SevenNet-l3i5 (machine-learned potential) run on KRbFe4As4 (space group Cmmm) finished: bulk modulus = 48 GPa
PBE run on trigonal Te finished: bulk modulus = 21 GPa; vs experiment: bulk modulus = 23 GPa (298 K)
MACE-MPA-0 (machine-learned potential) run on HfIr3Rh3As4 (space group Amm2) finished: bulk modulus = 211 GPa
PET-MAD-S 1.6 (machine-learned potential) run on Sb4GaVSe10 (space group Cm) finished: bulk modulus = 16 GPa
SevenNet-l3i5 (machine-learned potential) run on NbW6MoPt4 (space group Pm) finished: bulk modulus = 284 GPa
PET-OMat-S+D3(BJ) (machine-learned potential) run on In2SeS (space group R3m) finished: bulk modulus = 31 GPa
SevenNet-l3i5 (machine-learned potential) run on OsFe3B8 (space group Amm2) finished: bulk modulus = 244 GPa
SevenNet-l3i5 (machine-learned potential) run on CdScAlTe4 (space group I-4) finished: bulk modulus = 22 GPa
PET-OMat-S (machine-learned potential) run on SiGe9 (space group Imm2) finished: bulk modulus = 58 GPa
PBEsol run on BaCaSn2O6 (space group Fm-3m), at the lattice parameters of BaCaTi2O6 finished: bulk modulus = 267 GPa
PET-OMat-S (machine-learned potential) run on CGeSi10 (space group Cm) finished: bulk modulus = 91 GPa
revPBE+D3(BJ) run on Cd3SSe2 (space group I-4m2) finished: bulk modulus = 53 GPa
PET-OMAD-S (machine-learned potential) run on Ca4CCl4 (space group I4/mmm) finished: bulk modulus = 51 GPa
MACE-MPA-0 (machine-learned potential) run on wurtzite CdTe (space group P6_3mc), initially wurtzite finished: bulk modulus = 33 GPa; vs experiment: CdTe (F-43m): bulk modulus = 42.4 GPa
r2SCAN run on α-Ga2O3 finished: bulk modulus = 235 GPa; vs experiment: bulk modulus = 220 GPa (powder, synchrotron X-ray diffraction in a diamond-anvil cell)
PET-MAD-S 1.6 (machine-learned potential) run on CdHgZn2Te4 (space group Cm) finished: bulk modulus = 42 GPa
MACE-MPA-0 (machine-learned potential) run on RuPtCu2Al8 (space group C222) finished: bulk modulus = 139 GPa
GFN1-xTB (tight binding) run on B6N5Sb (space group P-62m) finished: bulk modulus = 129 GPa
MACE-MPA-0 (machine-learned potential) run on CuPt-ordered InGaSb2 finished: bulk modulus = 45 GPa
PET-OMat-S+D3(BJ) (machine-learned potential) run on Cu2Ga2S3Se (space group Pc) finished: bulk modulus = 81 GPa
PET-OMat-S (machine-learned potential) run on Li2FeP2Se6 (space group P312) finished: bulk modulus = 33 GPa
AM05 run on WO3 (space group Pm-3m) finished: bulk modulus = 246 GPa; vs experiment: WO3 (P21/c): bulk modulus = 27 GPa
PBEsol run on TiVO4 (space group I-4m2), starting structure Pmn2_1 finished: bulk modulus = 182 GPa
SevenNet-l3i5 (machine-learned potential) run on VCoNiSi6 (space group I4mm) finished: bulk modulus = 167 GPa
LDA run on face-centered cubic Au finished: bulk modulus = 198 GPa; vs experiment: bulk modulus = 171 GPa
r2SCAN run on hcp Ag (space group P63/mmc) finished: bulk modulus = 104 GPa; vs experiment: Ag (Fm-3m): bulk modulus = 101 GPa
GFN1-xTB (tight binding) run on CSi9 (space group Imm2) finished: bulk modulus = 96 GPa
PET-OMat-S (machine-learned potential) run on In2Al2GaN5 (space group C2) finished: bulk modulus = 154 GPa
PBEsol run on AgAlTe2 (space group I-42d) finished: bulk modulus = 51 GPa
PBEsol run on Th2Zn (space group I4/mcm) finished: bulk modulus = 76 GPa
PBE+D4 run on KI (space group P63/mmc), at 1 GPa finished: bulk modulus = 17 GPa; vs experiment: KI (rock salt, Fm-3m) at ambient pressure: bulk modulus = 12.15 GPa (single crystal, 298 K, adiabatic, ultrasonic pulse)
GFN1-xTB (tight binding) run on C2Ge5Si5 (space group Pm) (remark: doubtful: it relaxed to a cell whose proportions differ from the given one's by over 8%) finished: bulk modulus = 84 GPa